crystal & symmetry & case & functional & remark & result & observed \\
\hline
γ-Ni & - & - & AM05 & - & magnetic moment per atom 0.65 Bohr magnetons per atom & saturation moment per atom 0.606 μB (fcc, 0 K) \\
calcium cadmium molybdenum oxide (CaCdMo2O8) & I-4 & Nb replacing Mo (site 2 of 2), on 1 of 4 sublattice sites & GGA-PBEsol & - & total spin magnetic moment of the cell 1 μB; largest on-site spin moment 0.111 μB & - \\
hafnium niobium carbide (Hf4NbC5) & I4/mmm & - & PET-OMat-S (machine-learned potential) & without LO-TO splitting & highest Γ-point phonon frequency 626 cm⁻¹ & - \\
S3 Sb4 Se3 & Pm & 2D slab, 1 monolayer & HSE06+D3(BJ) & - & calculated Eg 1.57 eV & S3 Sb4 Se3 (alloy, Pnma): band gap 1.33 eV (nanostructure, optical absorption) \\
H1 Na1 S1(001) surface & P21/m & 11.6-Å-thick slab & DFT-LDA & - & E_vac − E_VBM 5.38 eV & - \\
GeBiSb3Te7 & P3m1 & neutral Sb vacancy (site 1 of 3), 36-atom cell, from the pure elements & rev-vdW-DF2 & doubtful & formation energy E_f 1.68 eV & - \\
strontium nickel arsenide (SrNi2As2) & I4/mmm & (101)-oriented surface, 11.6-Å-thick slab & rVV10 & doubtful: it includes the strain energy of another functional's geometry & E_surf 0.84 J m-2 & - \\
W2MoSiGe5 & C2 & - & DFT-LDA & - & energy relative to the composition-weighted average of W2MoSi6 and W2MoGe6 in their C222 forms 15.99 meV/atom & - \\
In4SbP3 & P-43m & N substituting for P, 1 in 12 & GGA-PBEsol & - & substitution energy E_sub 1.26 eV & - \\
S1 Se1 W1 & R3m & 2D slab, layer count 2 & GLLB-SC & - & calculated direct gap Eg,dir 1.601 eV & S1 Se1 W1 (alloy, P63/mmc): optical gap 1.77 eV (1 layer, micro-photoluminescence peak) \\
chalcopyrite ZnSnSb2 & - & S replacing Sb, on 1 of 16 sublattice sites & GGA-PBEsol & doubtful & substitution energy E_sub -0.40 eV & - \\
indium gallium oxide (InGaO3) & R3c & (11-20)-oriented surface, 7.9-Å-thick slab & GGA-PBEsol & - & average distance from each atom to its closest neighbor 1.939 Å; z_max − z_min of the slab's atomic positions 6.949 Å; shortest interatomic distance 1.855 Å & - \\
Ti4S2Se3Te3 & P3m1 & Sb substituting for Ti (next to 3 S and 3 Se), 25% Sb & rVV10 & - & density of states within about 0.4 eV of the Fermi energy 0.696 states/eV per atom & - \\
Al1 Bi1 Ga1 Sb1 & - & slab model of the (11-20) surface, around 9 Å in thickness, indices relative to the ordered structure's axes & HSE06@PBE & - & E_vac − E_CBM 3.62 eV & - \\
zirconium tin oxide (ZrSn3O8) & I-42m & - & GGA-PBE & - & average volume per atom 11.9 Å3/atom & - \\
delta-TiN(110) surface & - & 4.5-Å-thick slab & GGA-PBE & - & average distance from each atom to its closest neighbor 2.060 Å; z_max − z_min of the slab's atomic positions 2.959 Å; shortest interatomic distance 2.013 Å & - \\